Compound & Symmetry & Case & Theory & Average volume per atom [Å³/atom] & experiment \\
\hline
rhombohedral Al₂PAs & R3m & - & r2SCAN+D3(BJ) & 21.5 & - \\
monoclinic Ni₈SiGe₇ & Pm & - & PBEsol & 13.0 & - \\
cubic Ga₄SbP₃ & P-43m & - & PET-MAD-S 1.6 (machine-learned potential) & 22.2 & - \\
orthorhombic hafnium titanate (HfTiO₄) & Pmmm & +1% biaxial strain in the (001) plane & PET-MAD-S 1.6 (machine-learned potential) & 11.7 & - \\
cubic CaP₆ & Pm-3m & - & LDA & 25.6 & - \\
trigonal LiCsSO & P3m1 & - & revTPSS & 26.0 & - \\
CdSnPSb & R3m & - & PBEsol & 29.9 & - \\
trigonal Ni₂PtMn₃Sb₃ & P3m1 & -1% biaxial strain in the (0001) plane & SevenNet-0 (machine-learned potential) & 18.2 & - \\
paraelectric lithium niobate & - & - & WC & 10.7 & volume = 10.29 Å³/atom (diffraction) \\
tetragonal zinc arsenide (Zn₃As₂) & P4₂/nmc & - & PBEsol & 19.9 & volume = 20.33 Å³/atom (diffraction) \\
CuGaSi & P4/nmm & -3% biaxial strain in the (001) plane & PBE & 16.0 & - \\
tetragonal TaBiPb₂O₆ & P4/mmm & at 3 GPa & SevenNet-0 (machine-learned potential) & 15.3 & - \\